When MnCoNi4 in Pmmm is calculated with r²SCAN (remark: doubtful), the energy of formation is -0.1 eV per atom.

When CoGeF4 in Pmn2_1 is calculated with LDA (remark: doubtful: it includes the strain energy of another functional's geometry), the energy of formation is -1.9 eV per atom.

We ran OFR2 on Nb4Ge2BC in P312 (remark: doubtful: it includes the strain energy of another functional's geometry) and found that its energy of formation is -0.6 eV per atom.

We ran r2SCAN+rVV10 on ordered Sr0.25Ca0.75Ag in P3m1 and found that its energy of formation is -0.1 eV per atom.

We ran PET-OMat-S (machine-learned potential) on CrCu4Rh2Pd in P-4m2 and found that its energy of formation is 0.0 eV per atom.

We ran MACE-MPA-0 (machine-learned potential) on Fe4IrNiGe2 in P-4m2 (remark: doubtful: it relaxed to a cell whose proportions differ from the given one's by over 8%) and found that its energy of formation is -0.1 eV per atom.

When La6GeAs2 in Amm2 is calculated with mBEEF (remark: doubtful: it includes the strain energy of another functional's geometry), the energy of formation is -0.9 eV per atom.

When β′-TiCu4 is calculated with mBEEF (remark: doubtful: it includes the strain energy of another functional's geometry), the energy of formation is -0.1 eV per atom. Experiment gives TiCu4 (Pnma) a formation enthalpy of -27.65 kJ/mol (calorimetry).

We ran HSE06 on Sr2SnBr8 in C2/m (remark: doubtful: it includes the strain energy of another functional's geometry) and found that its energy of formation is -1.6 eV per atom.

We ran r2SCAN+rVV10+SOC on ordered SbSe1.5S0.5 in Cm (remark: doubtful: it includes the strain energy of another functional's geometry) and found that its energy of formation is -0.3 eV per atom.

When FeSeO4 in Cmcm is calculated with PBEsol (remark: not the ground state; doubtful), the energy of formation is -0.9 eV per atom.

When Sr2Co2In in Immm (spins ferromagnetic) is calculated with HSE06, the energy of formation is -0.1 eV per atom.